DFT results

| formula | space group | method | remark | energy of formation [eV per atom] | lab value |
|---|---|---|---|---|---|
| SrRu2GeAs | I4mm | PET-OMat-S (machine-learned potential) | - | -0.6 | - |
| Al2 In1 Mg9 | P4/mmm | SevenNet-0 (machine-learned potential) | - | 0.0 | - |
| C1 Hf2 N3 V2 | Cmmm | PBEsol | - | -1.3 | - |
| Au1 In1 Ni2 | P4/mmm | LAK | doubtful: it includes the strain energy of another functional's geometry | 0.0 | - |
| Sc2Br4ICl | Cm | r2SCAN+rVV10 | - | -2.2 | - |
| Mg1 S3 Sn2 | I4/mmm | PET-OMAD-S (machine-learned potential) | - | -0.8 | - |
| La2PdPt | Amm2 | mBEEF | doubtful: it includes the strain energy of another functional's geometry | -1.1 | - |
| La2Zr2O7 | C2/m | r2SCAN | - | -3.6 | La2Zr2O7 (Fd-3m): formation enthalpy -4102 kJ/mol (powder, 298 K, high-temperature oxide melt drop solution calorimetry) |
| Ag3 Al1 In2 Pd3 Pt3 | Cmm2 | PBEsol | - | -0.4 | - |
| C1 Hf2 N3 Ti2 | Pmmm | r2SCAN | - | -1.8 | - |
| P1 Ta1 Ti1 | Pmmn | rVV10 | doubtful: it includes the strain energy of another functional's geometry | -0.6 | - |
| Br2 Cl1 H1 Rb4 | P2/m | MACE-MPA-0 (machine-learned potential) | - | -1.5 | - |
| Cs1 Li2 Sb1 | Pmmn | PET-OMat-S (machine-learned potential) | - | -0.6 | - |
| Pb6 S2 Se1 Te3 | Cm | r2SCAN | - | -0.6 | - |
| Ca2Cu4Te3Se | Cm | r2SCAN | - | -0.8 | - |
| Ba2 Rh1 | Fm-3m | optPBE-vdW | - | -0.2 | - |
| BeHg3Te3S | R3m | PBEsol | - | -0.2 | - |
| Ag1 As2 In3 S2 | P-4m2 | LDA | - | -0.3 | - |
| C1 Cd1 Hf2 | R3m | PBEsol | - | -0.6 | - |
| silicon(IV) oxide | P6322 | LDA | doubtful: it includes the strain energy of another functional's geometry | -3.0 | SiO2 (alpha quartz, P3121): formation enthalpy -910.94 kJ/mol |
| Cs1 Ir1 S2 | P63/mmc | LDA | doubtful: it includes the strain energy of another functional's geometry | -0.8 | - |
| Pb6S2TeSe3 | Amm2 | PBEsol | - | -0.5 | - |
| Br1 Cl5 Cs2 Ge2 | Cm | r2SCAN+rVV10 | - | -1.5 | - |
| Al1 F6 Sb1 | R-3 | revTPSS | doubtful: it includes the strain energy of another functional's geometry | -2.9 | - |